{"compound": "Mo2CH", "space_group": "P4/mmm", "method": "DFT (r2SCAN)", "E_form [eV atom⁻¹]": -0.01}
{"compound": "L12 Pt3Ga", "method": "DFT (r2SCAN)", "E_form [eV atom⁻¹]": -0.46, "lab value": "formation enthalpy -165 kJ/mol (powder, direct synthesis calorimetry at 1373 K)"}
{"compound": "BaSrMoO5", "space_group": "Pna21", "method": "DFT (r2SCAN)", "E_form [eV atom⁻¹]": -2.83}
{"compound": "ordered PtGa0.75Al0.25", "space_group": "R3", "method": "DFT (r2SCAN)", "E_form [eV atom⁻¹]": -0.78}